Q: What does rVV10 give for HfSnS$_{2}$Se$_{2}$ (space group P3m1)?
A: The calculated minimum direct energy gap is 1.155 eV.

Task: estimate the HSE06@PBE result for ordered CdSe$_{0.25}$Te$_{0.75}$ (space group Pmm2) (-3% isotropic strain within the (100) plane).
Answer: calculated minimum direct energy gap 1.167 eV

Task: estimate the DFT-LDA result for GaAlO3 (space group R-3c).
Answer: calculated minimum direct energy gap 2.996 eV
As measured, GaAlO3 (alloy, R-3c) has a band gap of 6.45 eV (film, XPS energy-loss onset).

Task: estimate the DFT (r2SCAN) result for Pb$_{3}$WO$_{5}$BrCl (space group Cmcm) (-1% isotropic strain within the (010) plane).
Answer: calculated minimum direct energy gap 2.977 eV

Q: What does HSE03 give for Rb$_{4}$KNaAu$_{2}$O$_{2}$ (space group P4/mmm)?
A: The calculated minimum direct energy gap is 1.240 eV.

Q: What does PBE+D3 give for SnGeSi$_{2}$O$_{8}$ (space group Immm) (uniaxially strained by +1% along [100])?
A: The calculated minimum direct energy gap is 2.529 eV.

Q: What does HSE06@PBE give for Al$_{2}$GaBAs$_{4}$ (space group P-42m) (-1.2% isotropic strain within the (001) plane)?
A: The calculated minimum direct energy gap is 1.762 eV.

Q: What does hybrid DFT (HSE06) give for ordered AlP$_{0.25}$As$_{0.75}$ (space group P3m1)?
A: The calculated minimum direct energy gap is 2.495 eV.